orthorhombic Ca2 Cu2 Sn1 in Immm, no. 71
functional: r²SCAN
volume per atom: 21.9 Å3/atom

tetragonal Ga1 Ge1 La1 Zn2 in P4/nmm, no. 129
functional: r²SCAN
volume per atom: 19.5 Å3/atom

Mn2AsP in P-6m2
functional: r²SCAN
volume per atom: 15.6 Å3/atom

monoclinic Br6 Mn1 Tl1 in C2/m, no. 12
functional: r2SCAN+U+rVV10
volume per atom: 29.4 Å3/atom

orthorhombic Ru3 Ta4 V1 in Pmmm, no. 47
functional: r²SCAN
volume per atom: 15.6 Å3/atom

cubic O3 Pu1 Tl1 in Fd-3m, no. 227
functional: r2SCAN+U
volume per atom: 17.9 Å3/atom

alpha-K2ZnBr4
functional: r2SCAN+rVV10
volume per atom: 31.9 Å3/atom
experiment: volume = 33.26 Å³/atom (291 K, diffraction)

monoclinic Au1 Cu1 P2 Rb4 in C2/m, no. 12
functional: r2SCAN+rVV10
volume per atom: 29.1 Å3/atom

tetragonal Rh1 Sn1 Ti2 in P4/mmm, no. 123
functional: r²SCAN
volume per atom: 16.7 Å3/atom

tetragonal Bi2 In1 Mg1 in P4/mmm, no. 123
functional: r2SCAN+rVV10
volume per atom: 27.8 Å3/atom

orthorhombic Ag1 Br5 Pb1 Rb2 in Cmc21, no. 36
functional: r2SCAN+rVV10
volume per atom: 33.3 Å3/atom

tetragonal Bi2 Ca1 Zn1 in P4/nmm, no. 129
functional: r2SCAN+rVV10
volume per atom: 27.1 Å3/atom

tetragonal Ca2 Ga1 Ge3 Ir4 in P-4m2, no. 115
functional: r²SCAN
volume per atom: 17.9 Å3/atom

tetragonal Fe5 Hf4 Ta1 in P4/mmm, no. 123
functional: r²SCAN
volume per atom: 15.2 Å3/atom

triclinic Co1 K2 O10 Si4 in P-1, no. 2
functional: r2SCAN+U
volume per atom: 14.3 Å3/atom

WAlGe in Fdd2
functional: r²SCAN
volume per atom: 14.9 Å3/atom

monoclinic Bi1 Sb2 Se3 Y6 in C2/m, no. 12
functional: r2SCAN+rVV10
volume per atom: 26.8 Å3/atom

tetragonal Hf1 Pd2 Zr1 in P4/mmm, no. 123
functional: r²SCAN
volume per atom: 18.4 Å3/atom

monoclinic C15H18ClF2NO in C2, no. 5
functional: r2SCAN+rVV10
volume per atom: 8.6 Å3/atom

triclinic Ni5 Pd2 Rh2 in P-1, no. 2
functional: r²SCAN
volume per atom: 12.4 Å3/atom

monoclinic C7H10F6O4 in C2/c, no. 15
functional: r2SCAN+rVV10
volume per atom: 9.1 Å3/atom

ZrGeSi in Cmcm
functional: r²SCAN
volume per atom: 17.5 Å3/atom

tetragonal Co1 Mg1 Pd6 in P4/mmm, no. 123
functional: r²SCAN
volume per atom: 14.7 Å3/atom

monoclinic Ag2 Mn1 Te6 V2 in C2/m, no. 12
functional: r2SCAN+rVV10
volume per atom: 25.6 Å3/atom

monoclinic Ce1 Cl3 Y1 in C2/m, no. 12
functional: r2SCAN+U
volume per atom: 28.4 Å3/atom

Mg2CoRuAs2 in Ibam
functional: r²SCAN
volume per atom: 16.1 Å3/atom

BaCaHfSnO6 in F-43m
functional: r²SCAN
volume per atom: 13.8 Å3/atom

tetragonal Cu1 Mg30 O32 Sr1 in P4/mmm, no. 123
functional: r2SCAN+U
volume per atom: 9.6 Å3/atom

AgGaAl4 in P2/c
functional: r²SCAN
volume per atom: 16.7 Å3/atom

Sr2NiRuIn4 in Amm2
functional: r²SCAN
volume per atom: 24.0 Å3/atom

orthorhombic Cu2 Fr2 Hf1 Se4 in C222, no. 21
functional: r2SCAN+rVV10
volume per atom: 28.7 Å3/atom

orthorhombic Co1 K2 O3 in Cmcm, no. 63
functional: r2SCAN+U
volume per atom: 14.9 Å3/atom